{"formula": "CH3N3O2S", "sg": "P-1", "case": "at 1.5 GPa", "xc": "r2SCAN+D3(BJ)", "volume [Å³ per atom]": 10.2, "measured": "CH3N3O2S (P-1) at ambient pressure: volume = 11.45 Å³/atom (120 K, diffraction)"}
{"formula": "C10H2F2O2S2", "sg": "C2/c", "xc": "SevenNet-0+D3(BJ) (machine-learned potential)", "volume [Å³ per atom]": 12.9}
{"formula": "Sn6Ge3Si5", "sg": "R3m, No. 160", "xc": "PBEsol", "volume [Å³ per atom]": 26.5}
{"formula": "B8 magnesium telluride", "case": "uniaxial strain ∥ [1-100]: +0.5%", "xc": "HSE06", "volume [Å³ per atom]": 26.1, "measured": "unstrained MgTe (P63mc): volume = 32.42 Å³/atom (diffraction)"}